Simulation summary

TiGe₂O₆ [C2, #5], on the lattice of TiSi2O6 / DFT (r2SCAN) / electron band mass: 1.43 m_0
CaGeCl₄ [P4/nmm, #129] / PET-OMAD-S (machine-learned potential) (remark: doubtful: it includes the strain energy of another functional's geometry) / ΔEf: -1.46 eV atom⁻¹
CuPt-ordered In₀.₅Ga₀.₅Sb [R3m, #160], -1% biaxial strain in the (11-20) plane / DFT (PBEsol) / V/N: 31.2 Å³/atom
Hf3Si3N8 [R3] / PET-OMat-S+D3(BJ) (machine-learned potential) / incompressibility: 153 GPa
RbCeOSe [Pmm2, #25], +2.4% biaxial strain in the (001) plane / DFT (PBEsol) / unit-cell edge length a: 4.048 Å / length of lattice vector b: 5.548 Å / c: 5.492 Å / calculated density: 4.315 g/cm3 / average nearest-neighbor distance ⟨dNN⟩: 2.573 Å / minimum first-shell distance around O: 2.192 Å
α-PbO [P4/nmm] / hybrid DFT (HSE06) / calculated lowest direct bandgap: 3.186 eV; vs experimental value: smallest direct gap = 2.84 eV (300 K, optical absorption)
orthorhombic MgSiN₂, -0.8% biaxial strain in the (001) plane / DFT (PBE) / unit-cell edge length a: 5.266 Å / length of lattice vector b: 6.443 Å / c: 5.050 Å / calculated density: 3.117 g/cm3 / average nearest-neighbor distance ⟨dNN⟩: 1.830 Å / minimum first-shell distance around Mg: 2.073 Å; vs experimental value: MgSiN2 (Pna21): a = 5.272, b = 6.473, c = 4.986 Å (300 K, time-of-flight neutron powder diffraction, on the paper's own axes); unstrained MgSiN2 (Pna21): density = 3.12 g/cm³ (X-ray density, X-ray powder diffraction)
PdAu₅Al₆ [C2/m, #12] / DFT-LDA (remark: doubtful: it includes the strain energy of another functional's geometry) / ΔEf: -0.45 eV atom⁻¹
ordered Zr₀.₅Ti₀.₅AsBr, two-dimensional crystal / hybrid DFT (HSE06) / calculated electronic band gap: 0.00 eV
Sr5Mn2InO10 [I4/mmm] / PBE+U / unit-cell edge length a: 5.382 Å / c: 17.82 Å
ordered LiTa₀.₅Nb₀.₅O₃ [R3̄, #148], at 2 GPa / DFT (PBE) / electron band mass: 0.63 m_0
FeSe, sheet / DFT (PBE) (remark: doubtful) / near-Fermi-level density of states (DOS, window half-width ≈ 0.2 eV): 0.716 states/eV per atom